As measured, unstrained InAs (F-43m) has a highest zone-centre phonon of 214.8 cm⁻¹. Calculations on rock-salt InAs in Fm-3m (-1.5% uniaxial strain along [110]) with HSE06 (remark: without LO-TO splitting) yield a top optical phonon of 119 cm-1.
Calculations on F1 P1 S3 Se2 in P1 with rVV10 yield a volume of 24.4 Å³/atom.